When a film, in (110) orientation, of MgAg₂Cu intermetallic (thickness t ≈ 11 Å) is calculated with HSE, the calculated band gap E_g is 0.00 eV.
We ran HSE on ordered ScP₀.₅Sb₀.₅ (space group P4/mmm, #123) and found that its calculated band gap E_g is 0.00 eV.
We ran N12-SX on the (0 1 0) face of ordered Sc₂S₂.₅Se₀.₅ (space group C2/m, #12) (thickness t = 5.5 Å) and found that its calculated band gap E_g is 1.54 eV.
When a film, in (0001) orientation, of Pt₂Cu intermetallic (thickness t ≈ 13 Å) is calculated with HSE12, the calculated band gap E_g is 0.00 eV.
When the (1 0 0) face of Ca₂MgPt₂ intermetallic (space group Immm, #71) (thickness t = 6.4 Å) is calculated with HSEsol, the calculated band gap E_g is 0.00 eV.
We ran HSE on In₂Ga₇BN₁₀ (space group P1, #1) and found that its calculated band gap E_g is 2.41 eV.
We ran HSEsol on the scandium platinum antimonide ScPt₅Sb (space group P4/mmm, #123) and found that its calculated band gap E_g is 0.00 eV.
When Cs2Cd2OSe2 (space group C2/m) is calculated with r²SCAN, the calculated band gap E_g is 2.01 eV.
When the hafnium nitride Hf₃N₄ (space group R3̄m, #166) is calculated with optB88-vdW, the calculated band gap E_g is 1.14 eV. Measurements on Hf3N4 (I-43d) find a band gap of 1.8 eV (at an unstated temperature, by x-ray absorption and emission).
We ran v2-sregTM on the (1 0 1) face of Nb₂Cu intermetallic (space group I4/mcm, #140) (thickness t = 13.3 Å) and found that its calculated band gap E_g is 0.00 eV.
When Mg₂PdAu₈ intermetallic (space group C2/m, #12) is calculated with r²SCAN+SOC, the calculated band gap E_g is 0.00 eV.
When the (112̄0) face of Ag₃Cu intermetallic (space group P6̄m2, #187) (thickness t = 8.4 Å) is calculated with HSE, the calculated band gap E_g is 0.00 eV.
We ran vdW-DF-cx on Y₂ScNiZn₂ intermetallic (space group P2/m, #10) and found that its calculated band gap E_g is 0.00 eV.
When the holmium copper silicide HoCu₂Si₂ (space group I4/mmm, #139) is calculated with HSE, the calculated band gap E_g is 0.00 eV.
We ran r²SCAN on the (0 0 1) face of manganese cobalt germanide MnCoGe (space group Pnma, #62) (thickness t = 7.0 Å) and found that its calculated band gap E_g is 0.00 eV.
We ran GGA-PBEsol on the (0 1 0) face of rubidium palladium oxide Rb₂PdO₂ (space group Cmc2₁, #36) (thickness t = 16.8 Å) and found that its calculated band gap E_g is 0.28 eV.
We ran GGA-PBEsol on the (1 0 0) face of sodium magnesium indium selenide NaMg₂InSe₄ (space group I4̄2m, #121) (thickness t = 15.6 Å) and found that its calculated band gap E_g is 1.19 eV.
When the (112̄0) face of potassium indium oxide KInO₂ (space group P6₃/mmc, #194) (thickness t = 5.0 Å) is calculated with HSE, the calculated band gap E_g is 3.12 eV.
We ran HSE06+D3 on a nanosheet of Sb₂SSeTe (space group Cm, #8) (layer number N = 1) and found that its calculated band gap E_g is 0.96 eV.
We ran HISS on the (112̄0) face of MgPt₂Ga intermetallic (space group P6₃/mmc, #194) (thickness t = 10.6 Å) and found that its calculated band gap E_g is 0.00 eV.
When the (101̄0) face of MgAu₂Ga intermetallic (space group P6₃/mmc, #194) (thickness t = 7.6 Å) is calculated with MGGAC, the calculated band gap E_g is 0.00 eV.
We ran HSE on Mg₃ZnS₃Te (space group Pm, #6) and found that its calculated band gap E_g is 2.98 eV.
We ran HSE12s on the (112̄0) face of sodium rhodium sulfide NaRhS₂ (space group P3̄m1, #164) (thickness t = 7.2 Å) and found that its calculated band gap E_g is 1.45 eV.
We ran GGA-PBEsol on the (1 0 1) face of barium strontium scandium oxide BaSr₂Sc₂O₆ (space group I4/mmm, #139) (thickness t = 8.0 Å) and found that its calculated band gap E_g is 2.93 eV.